compound  space group  system  functional  remark  average volume per atom [Å3/atom]  measured
intermetallic Hf2PtGa  Pmmm, No. 47  -  PBEsol  -  17  -
intermetallic NbNi3  Pmmn, No. 59  -  SCAN  -  12  volume 12.32 Å³/atom (diffraction)
ordered In0.5Ga0.5AlO3  Pm, No. 6  2 + 2 superlattice  PBEsol  -  11  -
titanium molybdenum sulfide TiMoS4  P-6m2, No. 187  -  GFN1-xTB (tight binding)  doubtful: it relaxed to a cell whose proportions differ from the given one's by over 8%  18  -
HfSn3Se4S4  Cm  2 + 2 superlattice  PBE+D3(BJ)  -  24  -
ordered Sn0.75Si0.125Ge0.125  P-4m2, No. 115  1 + 1 superlattice  PBEsol  -  31  -
ordered In0.25Ga0.75P  Pmm2, No. 25  -  PBEsol  -  21  -
yttrium aluminum nitride YAlN2  P3m1, No. 156  -  PBEsol  -  14  -
dhcp Al  P63/mmc  -  EAM (force field)  -  17  Al (Fm-3m): volume 16.41 Å³/atom (diffraction)
ordered HgTe0.5Se0.5  P3m1, No. 156  1 + 1 superlattice  PBE+D3  doubtful  32  -
C3Si2Ti  P63mc, No. 186  -  r2SCAN  -  11  -
intermetallic CaMg2Bi2  P-3m1, No. 164  -  r2SCAN  -  30  volume 29.76 Å³/atom (diffraction)
ordered W0.5Mo0.5SeS  P3m1, No. 156  2 + 2 superlattice  GFN1-xTB (tight binding)  -  18  -
ordered Cd0.75Zn0.25S0.5Te0.25Se0.25  Pm, No. 6  2 + 2 superlattice  Stillinger-Weber (force field)  -  26  -
intermetallic CaLa  P4/mmm, No. 123  1 + 1 superlattice  PBEsol  -  37  -
As2FeGaO6  R3m, No. 160  -  MACE-MPA-0 (machine-learned potential)  not the ground state  14  -
niobium titanium nitride NbTiN2  P-3m1, No. 164  -  MACE-MPA-0 (machine-learned potential)  -  10  -
AlGaP2  P-4m2  3 + 3 superlattice  GFN1-xTB (tight binding)  -  22  -
HfZrO4  Pca21  2 + 2 superlattice  PBEsol  -  11  -
ordered SnS0.25Se0.75  Pm, No. 6  -  rev-vdW-DF2  -  27  -
intermetallic PdAuBi8  C222, No. 21  -  MACE-MPA-0 (machine-learned potential)  -  30  -
intermetallic CoPt  P4/nmm, No. 129  4 + 4 superlattice  PBE  -  13  CoPt (P4/mmm): volume 13.34 Å³/atom (diffraction)
TaCo2Al  P4/mmm  -  PBE  -  13  -
zirconium titanium tungsten nitride ZrTiWN3  P3m1, No. 156  -  PET-MAD-S 1.6 (machine-learned potential)  doubtful: it relaxed to a cell whose proportions differ from the given one's by over 8%  11  -
hafnium zirconium nitride HfZrN  Cmmm, No. 65  1 + 1 superlattice  SevenNet-l3i5 (machine-learned potential)  -  16  -
intermetallic CoMn  P-6m2, No. 187  -  MEAM (force field)  -  11  -
copper silver indium sulfide CuAgIn2S4  P-4m2, No. 115  2 + 2 superlattice  MACE-MPA-0+D3(BJ) (machine-learned potential)  -  23  -
strontium titanium tin oxide Sr2TiSnO6  R-3m, No. 166  2 + 2 superlattice  CHGNet 0.3.0 (machine-learned potential)  -  13  -
HfOSZr  P-6m2, No. 187  2 + 2 superlattice  r2SCAN  -  15  -
BrCd2ClH2O2  P3m1, No. 156  2 + 2 superlattice  SevenNet-l3i5 (machine-learned potential)  -  17  -
palladium chloride PdCl2  R-3m, No. 166  -  rev-vdW-DF2  -  21  PdCl2 (Pnnm): volume 23.33 Å³/atom (diffraction)
ordered CuTa0.5Nb0.5O3  R32, No. 155  2 + 2 superlattice  MACE-MPA-0 (machine-learned potential)  -  11  -